Compound & Symmetry & System & Method & Remark & Result & expt. \\
\hline
La3CuO6 (lanthanum copper oxide) & P2/m & - & EV93 & - & calculated smallest valence-to-conduction band gap at the same k-point 1.216 eV & - \\
Rb2UO4 (rubidium uranium oxide) & I4/mmm & (100)-oriented surface, t_film = 8.7 Å & TASK & - & calculated smallest valence-to-conduction band gap at the same k-point 1.766 eV & - \\
MoSSe & Pnnm & - & HISS+SOC & - & calculated smallest valence-to-conduction band gap at the same k-point 1.889 eV; hole effective mass (harmonic mean over directions) 0.770 m0 & - \\
LiLa2SbO6 & P21/c & (010) surface, 5.7 Å film & HSEsol+SOC & - & calculated smallest valence-to-conduction band gap at the same k-point 3.989 eV & - \\
ordered Cd0.8Hg0.2Te(100) surface & I-4m2 & t_film = 6.9 Å & HSE06 & - & calculated smallest valence-to-conduction band gap at the same k-point 1.953 eV & bulk Cd0.8Hg0.2Te (alloy, F-43m): band gap 1.05 eV (300 K, optical transmission) \\
Ba2GaSnAs (barium gallium tin arsenide) & P21/m & - & HSE06 & - & calculated smallest valence-to-conduction band gap at the same k-point 0.629 eV & - \\
ordered CdS0.4Se0.6(11-20) surface & R3m & t_film = 4.2 Å & HSE06 & - & calculated smallest valence-to-conduction band gap at the same k-point 2.867 eV & - \\
Zn3Cd2S2Se3(11-20) surface & R3m & t_film = 4.0 Å & HSE06 & - & calculated smallest valence-to-conduction band gap at the same k-point 3.235 eV & - \\
YbCeSe3 (ytterbium cerium selenide) & Cmcm & (110)-oriented surface, t_film = 3.8 Å & PBEsol & doubtful & calculated smallest valence-to-conduction band gap at the same k-point 0.218 eV & - \\
ScAlN2 & P3m1 & (11-20) surface, 6.6 Å film & HSE06 & - & calculated smallest valence-to-conduction band gap at the same k-point 3.378 eV & - \\
YAgS2 (yttrium silver sulfide) & P2/m & (100)-oriented surface, t_film = 6.5 Å & PBEsol & - & calculated smallest valence-to-conduction band gap at the same k-point 1.855 eV & - \\
TlTaSe3 (thallium tantalum selenide) & Pnma & (010)-oriented surface, t_film = 3.6 Å & HSE06 & - & calculated smallest valence-to-conduction band gap at the same k-point 1.747 eV & - \\
Al3GaBAs5 & R3m & - & HSE06 & - & calculated smallest valence-to-conduction band gap at the same k-point 0.837 eV & - \\
CdAg2SiSe2Te2(110) surface & Fmm2 & t_film = 12.1 Å & PBEsol & doubtful: the cells may differ in a second way, such as a distortion that only some of them made, so their differences needn't come from the stated change & calculated smallest valence-to-conduction band gap at the same k-point 1.023 eV & - \\
CoAlCl6 & C2 & - & GW (G0W0@r2SCAN) & - & calculated smallest valence-to-conduction band gap at the same k-point 3.943 eV & - \\
NbZrNO3(100) surface & P21 & t_film = 14.9 Å & HISS & - & calculated smallest valence-to-conduction band gap at the same k-point 4.499 eV & - \\
La3NPBi(010) surface & P21/m & t_film = 4.3 Å & optPBE-vdW & - & calculated smallest valence-to-conduction band gap at the same k-point 0.507 eV & - \\
HgCu2GeS3Se(010) surface & Cm & t_film = 3.9 Å & HISS & - & calculated smallest valence-to-conduction band gap at the same k-point 2.866 eV & - \\
CdGe2O5 & P-1 & - & r2SCAN+D3(BJ)-ATM & - & calculated smallest valence-to-conduction band gap at the same k-point 2.661 eV & - \\
ordered BaS0.25Se0.75(11-20) surface & R-3m & t_film = 9.2 Å & HISS & - & calculated smallest valence-to-conduction band gap at the same k-point 3.210 eV & - \\
CuAlSeTe & Cc & (010) surface, 4.1 Å film & HISS & - & calculated smallest valence-to-conduction band gap at the same k-point 3.672 eV & - \\
GaAl2PSb2 & Imm2 & - & HSE06 & - & calculated smallest valence-to-conduction band gap at the same k-point 1.269 eV & - \\
Ba2Se3 & P-1 & - & r2SCAN & - & calculated smallest valence-to-conduction band gap at the same k-point 1.648 eV & - \\
half-Heusler PdZrGe(110) surface & - & t_film = 10.8 Å & HISS & - & calculated smallest valence-to-conduction band gap at the same k-point 0.478 eV & - \\
MgGeF4 & P1 & - & HSE06 & - & calculated smallest valence-to-conduction band gap at the same k-point 5.823 eV & - \\
InAlSe3 (indium aluminum selenide) & R3m & - & TASK & - & calculated smallest valence-to-conduction band gap at the same k-point 2.280 eV & - \\
Ba2Cu2Cd2S5 (barium copper cadmium sulfide) & C2/m & (100)-oriented surface, t_film = 19.9 Å & BEEF-vdW & - & calculated smallest valence-to-conduction band gap at the same k-point 1.101 eV & bulk Ba2Cu2Cd2S5 (C2/m): band gap 2.21 eV (UV-vis diffuse reflectance) \\
CoPSe & Pca21 & (100) surface, 11.0 Å film & r2SCAN & - & calculated smallest valence-to-conduction band gap at the same k-point 0.444 eV & - \\
MoScO4F & C2/m & - & HSE06 & - & calculated smallest valence-to-conduction band gap at the same k-point 5.366 eV & - \\
AgBO2 & C2/c & - & HSE06 & - & calculated smallest valence-to-conduction band gap at the same k-point 3.265 eV & - \\
ZnCd2SSe2 & P3m1 & - & HSE06 & - & calculated smallest valence-to-conduction band gap at the same k-point 1.730 eV & - \\
Fr2Se (francium selenide) & - & (110) film, approximately 15 Å thick, with Cs on the outermost Fr sites & HSE06 & - & calculated smallest valence-to-conduction band gap at the same k-point 2.173 eV & - \\